First-principles data

[r2SCAN+rVV10] Cs2SnIClBr2 (space group Pm): me* = 1.06 m₀
[DFT-r2SCAN] hexagonal TaW4MoN6 (space group P-6m2), +3% (11-20) biaxial strain, out-of-plane dimension fixed: density of states within about 0.4 eV of the Fermi energy = 0.505 states/eV per atom, E(ε) − E(0) = 36.64 meV atom⁻¹, average in-plane stress (tensile positive) = 17.34 GPa
[BLYP] Ru2Pt7 (space group P-31m): density of states within about 0.2 eV of the Fermi energy = 1.479 states/eV per atom
[DFT-PBEsol] tetragonal Cr2Au3Cu (space group P4/mmm), cell parameters taken from Cr2Co3Cu: mean nearest-neighbour (NN) spacing = 2.446 Å, mean distance d_avg of the 12 nearest atoms from the Au site = 2.460 Å
[DFT-r2SCAN] InCoS2 (space group P63/mmc): density = 5.348 g/cm^3, mean nearest-neighbour (NN) spacing = 2.351 Å, cell length a = 3.339 Å, cell length c = 15.30 Å, mean distance d_avg of the 2 nearest atoms from the In site = 2.684 Å
[DFT-r2SCAN] PbTi3O7 (space group P21/m), -1% uniaxial strain along [100]: V/N = 12.2 Å3/atom
[DFT-r2SCAN] monoclinic ordered AgTaSe2.5S0.5 (space group Cm), uniaxial strain ε = +2% along [010] (remark: doubtful: the gap is so narrow that the bands may be crossed or inverted): calculated direct band gap = 0.317 eV
[r2SCAN+rVV10] SnSiC2 (space group R3m): density = 5.219 g/cm^3, mean nearest-neighbour (NN) spacing = 1.822 Å, cell length a = 3.309 Å, cell length c = 17.19 Å, mean distance d_avg of the 3 nearest atoms from the Sn site = 2.127 Å
[LAK] cubic Sc2RuAu (space group Fm-3m): V/N = 18.5 Å3/atom
[M06-SX] monoclinic C2Br6Zn (space group P2_1/c), at a pressure of 2 GPa: calculated direct band gap = 3.977 eV
[HSE06+D3] C6H8N2O2 (space group P21/c), +2% biaxial strain in the (010) plane, other dimensions held: calculated electronic band gap = 3.29 eV
[PBE0] InGaB2P4 (space group P1): calculated direct band gap = 1.948 eV
[WC] cubic NbMoRuPt (space group F-43m), cell parameters taken from NbMoRuNi: calculated electronic band gap = 0.00 eV
[DFT-HSE06] hexagonal Cu6ZnGa (space group P-6m2): density of states within about 0.2 eV of the Fermi energy = 0.189 states/eV per atom
[DFT-r2SCAN] L10 FeNi (space group P4/mmm): V/N = 11.1 Å3/atom [measured: volume = 11.49 Å³/atom (diffraction)]
[DFT-r2SCAN] orthorhombic RaSr2PdO5 (space group Immm), uniaxial strain ε = -1.6% along [010]: V/N = 15.5 Å3/atom